MgO2Zn (space group P-6m2, No. 187), [1-100] axis strained uniaxially by +2% / PET-OMat-S (machine-learned potential) (remark: without LO-TO splitting) / highest phonon wavenumber at q = 0 (without LO–TO splitting): 477 cm^-1
AsFeS (space group P21/c, No. 14) / GLLB-SC / calculated band-gap energy: 1.2 eV; vs lab value: band gap 0.78 eV
rutile GeO2 (space group P42/mnm, No. 136), +1.5% (001) biaxial strain, out-of-plane dimension fixed / optB86b-vdW / strain energy: 5.216 meV/atom / average in-plane stress (σxx + σyy)/2 (tensile > 0): 6.091 GPa
rock-salt NZr (space group Fm-3m, No. 225), at 4 gigapascals / optB88-vdW / calculated band-gap energy: 0.0 eV; vs lab value: NZr (Fm-3m) at ambient pressure: band gap 0 eV (a metal, no gap)